First-principles data

r2SCAN+rVV10 run on ThMnCN (space group Pnma, No. 62) finished: density = 9.83 g/cm³, energy above competing phases = 112 meV/atom, cohesive energy = 6.41 eV/atom
HSE06 run on SrGe2O5 (space group Pbam) finished: net magnetic moment = 0.0 μB/atom
PBE run on scheelite LaNbO4 finished: volume = 14 Å³/atom; vs measured: LaNbO4 (C2/c): volume = 13.95 Å³/atom (diffraction)
r2SCAN+U run on Sr3Fe2TeO9 (space group P-3m1) finished: calculated least direct gap = 3.04 eV
r2SCAN+rVV10 run on CsBr2F (space group Pmmm, No. 47) finished: formation energy = -1.5 eV/atom
HSE06 run on Rb2InGaH4 (space group C2/m) finished: calculated least direct gap = 1.54 eV
r2SCAN run on Sc2HfTe3 (space group R-3, No. 148) finished: shear modulus = 29.8 GPa, Young's modulus = 78 GPa
r2SCAN+rVV10 run on ZrTe5 (space group Cmcm, No. 63) finished: formation energy = -0.6 eV/atom